{"compound": "Ag1 Co2 Ru1", "space_group": "P3m1", "system": "at 3 GPa", "method": "r2SCAN", "lattice constant a [Å]": 2.639, "lattice constant c [Å]": 8.642, "density [g/cm³]": 10.41, "mean distance to the nearest neighbour [Å]": 2.492, "shortest distance from Ru to its first shell of neighbours [Å]": 2.531, "longest distance from Ru to its first shell of neighbours [Å]": 2.902}
{"compound": "Cd2 S3 Se1 Zn2", "space_group": "Cmm2", "system": "+2.4% uniaxial strain along [010]", "method": "r2SCAN", "lattice constant a [Å]": 7.985, "lattice constant b [Å]": 8.226, "lattice constant c [Å]": 5.674, "density [g/cm³]": 4.729, "mean distance to the nearest neighbour [Å]": 2.424, "shortest distance from Zn to its first shell of neighbours [Å]": 2.365}
{"compound": "P1 Rb1 Zn1", "space_group": "P4/nmm", "method": "r2SCAN", "lattice constant a [Å]": 4.232, "lattice constant c [Å]": 8.132, "density [g/cm³]": 4.147, "mean distance to the nearest neighbour [Å]": 2.787}
{"compound": "Pb2 Si3 Sn3", "space_group": "Amm2", "system": "at 2 GPa", "method": "r2SCAN", "lattice constant a [Å]": 4.337, "lattice constant b [Å]": 8.649, "lattice constant c [Å]": 12.48, "density [g/cm³]": 6.061, "mean distance to the nearest neighbour [Å]": 2.566, "shortest distance from Sn to its first shell of neighbours [Å]": 2.609}
{"compound": "Eu1 Ge3 Ni1", "space_group": "I4mm", "experiment": "a = 4.339, c = 9.887 Å (BaNiSn3 type, polycrystal)", "method": "PBEsol", "lattice constant a [Å]": 4.286, "lattice constant c [Å]": 9.723, "density [g/cm³]": 7.966, "mean distance to the nearest neighbour [Å]": 2.480}
{"compound": "Au2 Ba1 P4", "space_group": "Fddd", "experiment": "a = 6.517, b = 8.867, c = 21.844 Å (293 K, diffraction, on the paper's own axes)", "method": "HSE06", "lattice constant a [Å]": 6.401, "lattice constant b [Å]": 9.106, "lattice constant c [Å]": 22.49, "density [g/cm³]": 6.638, "mean distance to the nearest neighbour [Å]": 2.416, "shortest distance from Au to its first shell of neighbours [Å]": 2.363}
{"compound": "Cl4 I2 In1 Na3", "space_group": "P-1", "method": "HSE06", "lattice constant a [Å]": 7.244, "lattice constant b [Å]": 7.301, "lattice constant c [Å]": 7.368, "density [g/cm³]": 3.203, "mean distance to the nearest neighbour [Å]": 2.699, "shortest distance from Cl to its first shell of neighbours [Å]": 2.569}
{"compound": "Cr1 Nb3 V2", "space_group": "Cmmm", "system": "+3.6% biaxial strain in the (001) plane", "method": "r2SCAN", "lattice constant a [Å]": 4.437, "lattice constant b [Å]": 14.19, "lattice constant c [Å]": 3.030, "density [g/cm³]": 7.532, "mean distance to the nearest neighbour [Å]": 2.688, "shortest distance from Nb to its first shell of neighbours [Å]": 2.687}
{"compound": "cupric sulfide", "space_group": "P63mc", "experiment": "CuS (P63/mmc): density 4.64 g/cm³ (298 K)", "method": "r2SCAN", "lattice constant a [Å]": 3.636, "lattice constant c [Å]": 24.10, "density [g/cm³]": 4.603, "mean distance to the nearest neighbour [Å]": 2.234, "shortest distance from S to its first shell of neighbours [Å]": 2.229, "longest distance from S to its first shell of neighbours [Å]": 2.244}
{"compound": "CdZn2S2Se", "space_group": "I-4m2", "method": "r2SCAN", "lattice constant a [Å]": 3.974, "lattice constant c [Å]": 17.08, "density [g/cm³]": 4.756, "mean distance to the nearest neighbour [Å]": 2.402, "shortest distance from Se to its first shell of neighbours [Å]": 2.446, "longest distance from Se to its first shell of neighbours [Å]": 2.446}
{"compound": "Pt1 S1 Se1", "space_group": "P3m1", "system": "at 2 GPa", "method": "r2SCAN+D3(BJ)", "lattice constant a [Å]": 3.641, "lattice constant c [Å]": 19.42, "density [g/cm³]": 9.119, "mean distance to the nearest neighbour [Å]": 2.441, "shortest distance from S to its first shell of neighbours [Å]": 2.405, "longest distance from S to its first shell of neighbours [Å]": 2.415}
{"compound": "aluminum", "space_group": "Fm-3m", "experiment": "a = 4.05 Å (99.5% purity), density 2.7 g/cm³ (cast)", "method": "PBEsol", "lattice constant a [Å]": 4.020, "density [g/cm³]": 2.758, "mean distance to the nearest neighbour [Å]": 2.843, "mean distance from Al to its 12 nearest neighbours [Å]": 2.843}
{"compound": "Ru2 V1", "space_group": "Immm", "system": "-1.6% biaxial strain in the (100) plane", "method": "r2SCAN", "lattice constant a [Å]": 2.758, "lattice constant b [Å]": 3.617, "lattice constant c [Å]": 7.998, "density [g/cm³]": 10.54, "mean distance to the nearest neighbour [Å]": 2.627, "shortest distance from Ru to its first shell of neighbours [Å]": 2.627}
{"compound": "GeSn4C", "space_group": "Cm", "system": "at 1.5 GPa", "method": "r2SCAN", "lattice constant a [Å]": 13.68, "lattice constant b [Å]": 4.097, "lattice constant c [Å]": 5.941, "density [g/cm³]": 6.157, "mean distance to the nearest neighbour [Å]": 2.290, "shortest distance from Ge to its first shell of neighbours [Å]": 1.975}
{"compound": "Ac1 H1 Na1 Sb1", "space_group": "P-6m2", "method": "HSE06", "lattice constant a [Å]": 4.844, "lattice constant c [Å]": 4.628, "density [g/cm³]": 6.582, "mean distance to the nearest neighbour [Å]": 2.555, "shortest distance from Sb to its first shell of neighbours [Å]": 2.797, "longest distance from Sb to its first shell of neighbours [Å]": 2.797}
{"compound": "Ag1 Ga1 Sc1", "space_group": "P-6m2", "method": "r2SCAN", "lattice constant a [Å]": 4.480, "lattice constant c [Å]": 3.170, "density [g/cm³]": 6.707, "mean distance to the nearest neighbour [Å]": 2.735}
{"compound": "As1 Ga2 N1", "space_group": "R3m", "system": "at 6 GPa", "method": "r2SCAN", "lattice constant a [Å]": 3.521, "lattice constant c [Å]": 17.72, "density [g/cm³]": 5.979, "mean distance to the nearest neighbour [Å]": 2.062, "shortest distance from As to its first shell of neighbours [Å]": 2.300, "longest distance from As to its first shell of neighbours [Å]": 2.396}
{"compound": "Mo2 Se5 Te3 Ti2", "space_group": "P3m1", "system": "+1% biaxial strain in the (0001) plane", "method": "r2SCAN+rVV10", "lattice constant a [Å]": 3.513, "lattice constant c [Å]": 26.63, "density [g/cm³]": 6.215, "mean distance to the nearest neighbour [Å]": 2.604, "shortest distance from Mo to its first shell of neighbours [Å]": 2.564, "longest distance from Mo to its first shell of neighbours [Å]": 2.727}
{"compound": "ScAlN2", "space_group": "P4/mmm", "system": "at 8 GPa", "method": "r2SCAN", "lattice constant a [Å]": 3.017, "lattice constant c [Å]": 4.277, "density [g/cm³]": 4.263, "mean distance to the nearest neighbour [Å]": 2.133, "shortest distance from Sc to its first shell of neighbours [Å]": 2.133, "longest distance from Sc to its first shell of neighbours [Å]": 2.139}
{"compound": "Ga6AsSb5", "space_group": "Pmm2", "method": "r2SCAN", "lattice constant a [Å]": 4.289, "lattice constant b [Å]": 12.87, "lattice constant c [Å]": 6.034, "density [g/cm³]": 5.495, "mean distance to the nearest neighbour [Å]": 2.589}
{"compound": "ZrTiSe2Te2", "space_group": "P3m1", "method": "r2SCAN+D3(BJ)", "lattice constant a [Å]": 3.774, "lattice constant c [Å]": 12.89, "density [g/cm³]": 5.770, "mean distance to the nearest neighbour [Å]": 2.688, "shortest distance from Te to its first shell of neighbours [Å]": 2.807, "longest distance from Te to its first shell of neighbours [Å]": 2.892}
{"compound": "Al1 Ga3 O8 Zn2", "space_group": "R-3m", "method": "r2SCAN", "lattice constant a [Å]": 5.862, "lattice constant c [Å]": 14.24, "density [g/cm³]": 5.817, "mean distance to the nearest neighbour [Å]": 1.947}
{"compound": "LaYSbO2", "space_group": "I4mm", "method": "r2SCAN", "lattice constant a [Å]": 3.942, "lattice constant c [Å]": 13.70, "density [g/cm³]": 5.952, "mean distance to the nearest neighbour [Å]": 2.524}
{"compound": "Rh3 Ti1", "space_group": "Pm-3m", "system": "+3% uniaxial strain along [111]", "experiment": "unstrained Rh3 Ti1 (Pm-3m): a = 3.845 Å (annealed at 600 to 900 C), density 10.51 g/cm³", "method": "r2SCAN", "lattice constant a [Å]": 3.845, "density [g/cm³]": 10.43, "mean distance to the nearest neighbour [Å]": 2.686, "shortest distance from Ti to its first shell of neighbours [Å]": 2.686, "longest distance from Ti to its first shell of neighbours [Å]": 2.751, "mean transverse strain [%]": -0.564}
{"compound": "NaYAs2O7", "space_group": "C2", "system": "+1% uniaxial strain along [100]", "method": "r2SCAN", "lattice constant a [Å]": 7.194, "lattice constant b [Å]": 9.147, "lattice constant c [Å]": 4.948, "density [g/cm³]": 3.898, "mean distance to the nearest neighbour [Å]": 1.786, "longest distance from As to its first shell of neighbours [Å]": 1.762}
{"compound": "alpha-silver gallium oxide", "space_group": "R-3m", "experiment": "a = 2.989, c = 18.523 Å (3-layer polytype, powder XRD)", "method": "PBEsol", "lattice constant a [Å]": 2.987, "lattice constant c [Å]": 18.55, "density [g/cm³]": 7.286, "mean distance to the nearest neighbour [Å]": 2.019, "shortest distance from Ag to its first shell of neighbours [Å]": 2.084, "longest distance from Ag to its first shell of neighbours [Å]": 2.084}
{"compound": "In1 Rb2 S4 Sc1", "space_group": "P2/m", "method": "r2SCAN", "lattice constant a [Å]": 6.782, "lattice constant b [Å]": 3.876, "lattice constant c [Å]": 7.934, "density [g/cm³]": 3.817, "mean distance to the nearest neighbour [Å]": 2.798, "β of the conventional cell [°]": 106.8}
{"compound": "Cu2 Mg1 Se1 Si1 Te3", "space_group": "Cm", "method": "HSE06", "lattice constant a [Å]": 8.527, "lattice constant b [Å]": 8.567, "lattice constant c [Å]": 7.153, "density [g/cm³]": 5.024, "mean distance to the nearest neighbour [Å]": 2.469, "β of the conventional cell [°]": 125.8}
{"compound": "Cd2 Se1 Te1", "space_group": "R3m", "system": "-1% uniaxial strain along [0001]", "method": "r2SCAN", "lattice constant a [Å]": 4.504, "lattice constant c [Å]": 21.78, "density [g/cm³]": 5.618, "mean distance to the nearest neighbour [Å]": 2.700, "shortest distance from Se to its first shell of neighbours [Å]": 2.649, "longest distance from Se to its first shell of neighbours [Å]": 2.708}
{"compound": "YScIn2N4", "space_group": "Cm", "method": "r2SCAN", "lattice constant a [Å]": 11.00, "lattice constant b [Å]": 3.328, "lattice constant c [Å]": 5.710, "density [g/cm³]": 6.757, "mean distance to the nearest neighbour [Å]": 2.296, "β of the conventional cell [°]": 99.33}
{"compound": "Al1 Cu4", "space_group": "C2/m", "method": "r2SCAN", "lattice constant a [Å]": 8.125, "lattice constant b [Å]": 3.604, "lattice constant c [Å]": 5.739, "density [g/cm³]": 7.823, "mean distance to the nearest neighbour [Å]": 2.552, "β of the conventional cell [°]": 134.7}
{"compound": "N1 O1 S2", "space_group": "P-1", "system": "at 2 GPa", "method": "r2SCAN+D3(BJ)", "lattice constant a [Å]": 3.863, "lattice constant b [Å]": 7.540, "lattice constant c [Å]": 9.979, "density [g/cm³]": 2.394, "mean distance to the nearest neighbour [Å]": 1.534, "shortest distance from O to its first shell of neighbours [Å]": 1.467}